Computed values

BaLaNO [R3m], ε_biax = +1% in the (10-10) plane / DFT (PBEsol) / volume 19.5 Å^3/atom
ScNaTe2 [P-421m], on the lattice of ScAgTe2 / GW (G0W0@r²SCAN) / calculated band-gap energy 1.60 eV [experiment: unstrained ScNaTe2 (R-3m): band gap 1.2 eV (powder, optical absorption)]
L10 TaIr / SevenNet-l3i5 (machine-learned potential) / E_form -0.57 eV atom⁻¹
Ir2CoNiGe8 [I4/mmm] / HSE12s / volume 15.8 Å^3/atom
HfTa2V3C3 [P3m1] / DFT (PBEsol) / volume 12.5 Å^3/atom
Ti2MnRu [Fm-3m] / DFT (PBEsol) / magnetization M 0.09 μ_B/atom
Pt3Cd [Cmmm] / DFT (r2SCAN) / room-temperature resistivity 8.2 uOhm cm
tellurium [Pm-3m], external pressure of 3 GPa / DFT-LDA / calculated band-gap energy 0.00 eV [experiment: Te (hexagonal, P3121) at ambient pressure: band gap 0.33 eV]
NaLi3HfS4 [P-43m] / MACE-MPA-0 (machine-learned potential) / Poisson's ratio (Voigt–Reuss–Hill average) 0.250 / speed of sound (longitudinal, polycrystalline) 4.158 km/s / speed of sound (shear waves, polycrystal) 2.401 km/s / Debye temperature from elastic constants 270.6 K
15R-silicon carbide [R3m], external pressure of 20 GPa / TPSSh / calculated band-gap energy 2.57 eV [experiment: SiC (15R, R3m) at ambient pressure: band gap 3.0 eV (indirect)]
LaScO3 [R3c] / DFT (PBEsol) / bulk modulus B0 138 GPa
NaAlSn2O6 [R3] / DFT (PBEsol) / volume 11.3 Å^3/atom